Simulation summary

## BaSn2S5 (space group #1)
r2SCAN+rVV10 results
calculated bandgap energy: 1.87 eV
observed: BaSn2S5 (orthorhombic): band gap = 2.35 eV (single crystal, approximate value)

## Na2FeSnS4 (space group #82)
HSE06 results
calculated bandgap energy: 2.41 eV
observed: NaSn0.5Fe0.5S2 (alloy, trigonal, R-3m): band gap = 1.5 eV (powder)

## KVCl3 (space group #62)
r2SCAN+U+rVV10 results
calculated bandgap energy: 2.99 eV

## ScFeCo (space group Imma)
PBE results
calculated bandgap energy: 0.00 eV

## Y3Mg2N4Cl (space group #166)
HSE06 results
calculated bandgap energy: 1.93 eV

## thallium metavanadate (TlVO3) (space group #8)
r²SCAN results
calculated bandgap energy: 2.51 eV

## Ba2HfSiO6 (space group #225)
PBE0 results
calculated bandgap energy: 6.51 eV

## K2MnTe2 (space group Ibam)
HSE06 results
calculated bandgap energy: 3.30 eV

## NdCuOTe (space group #129)
HSE06 results
remark: 4f levels left out
calculated bandgap energy: 2.25 eV
observed: band gap = 2.26 eV (293 K, optical absorption edge)

## NaAlGeSe4 (space group #82)
HSE06 results
calculated bandgap energy: 2.92 eV

## CuMo2Cl7 (space group #11)
r2SCAN+rVV10 results
calculated bandgap energy: 1.18 eV

## Tl3BaCl5 (space group #129)
r2SCAN+rVV10 results
calculated bandgap energy: 3.46 eV